Computed values

BLYP gives RhIrNi2Al4 (Pmm2) a formation energy from the elements of -0.8 eV atom⁻¹.

HSE06 hybrid DFT gives KZn4As3 (P4/mmm) an average volume per atom of 22 Å3/atom.

HSE03 gives Co2Pt2Ni3 (C2/m) (under uniaxial strain of +2.4% in the [010] direction) an average DOS within approximately ±0.2 eV of the Fermi level of 0.345 states/eV per atom, a spin polarization ratio near the Fermi energy of -35.35 %, a largest single-site spin moment (m_max) of 2.305 μB, an E_strain of 3.337 meV atom⁻¹ and a uniaxial stress σ (positive in tension) of -2.805 GPa.

DFT-LDA predicts that CoGe (P63/mmc) (started as wurtzite) (remark: doubtful: it includes the strain energy of another functional's geometry) has a formation energy from the elements of 0.2 eV atom⁻¹.

r2SCAN meta-GGA gives stillwellite-type BaBPO5 a median ħω of optical transitions of 13.67 eV.

MACE-MPA-0 (machine-learned potential) gives NbO2 (I4_1/amd) ((001) biaxial strain, ε_∥ = +3%, ε_⊥ = 0) an E_strain of 33.24 meV atom⁻¹ and a ⟨σ_∥⟩ (tension positive) of 12.19 GPa.

DFT (PBEsol) predicts that KN3 (R-3m) has a reciprocal of the direction-averaged inverse hole effective mass of 2.206 mₑ, an isotropic shear modulus μ (Hill approximation) of 4.73 GPa, a Hill-averaged Young's modulus of 13.05 GPa, an elastic stiffness coefficient c11 of 22.22 GPa and an elastic stiffness coefficient c12 of 10.29 GPa.

HSE06 hybrid DFT gives LiZrIrSi (F-43m) an average volume per atom of 15 Å3/atom.

DFT (PBEsol) predicts that HfTi2PdNi3P4 (Pm) (cell parameters taken from HfTi2PdNi3As4) has a θ_D from elastic constants of 417.9 K.

PET-OMat-S (machine-learned potential) gives BaZn2O3 (Cmmm) a min. optical phonon freq. at Γ (imag. as negative) of 31.10 cm-1.

DFT (PBEsol) predicts that Ti2Cu3 (I4/mmm) has a unit cell dimension a of 3.091 Å, a length of lattice vector c of 14.00 Å, a crystallographic density D_x of 7.114 g/cm3, a mean nearest-neighbour (NN) spacing of 2.573 Å, a minimum first-shell distance around Cu of 2.515 Å and a longest center-to-vertex distance in the Cu coordination polyhedron of 3.091 Å. When Ti2Cu3 (I4/mmm) is measured, a = 3.13, c = 13.95 Å.

HISS gives SrMg2Hg2 (I4/mmm) ((100) biaxial strain, ε = +1.6%) a calculated electronic band gap of 0.0 eV.

rigid-ion Morse (force field) predicts that zircon-type ZrSiO4 ((110) biaxial strain, ε = +1%) has an E_strain of 2.364 meV atom⁻¹ and a ⟨σ_∥⟩ (tension positive) of 3.425 GPa.

r2SCAN meta-GGA gives PtZn2Al (P6_3/mmc) a formation energy from the elements of -0.6 eV atom⁻¹.

DFT (PBEsol) gives Cu3AgPb2Te6 (P1) (under uniaxial strain of +1.5% in the [001] direction) an average DOS within approximately ±0.4 eV of the Fermi level of 0.530 states/eV per atom, an E_strain of 0.815 meV atom⁻¹ and a uniaxial stress σ (positive in tension) of 0.537 GPa.

DFT-LDA predicts that CaRhPdGe2 (I-4m2) (remark: doubtful: it includes the strain energy of another functional's geometry) has a formation energy from the elements of -0.8 eV atom⁻¹.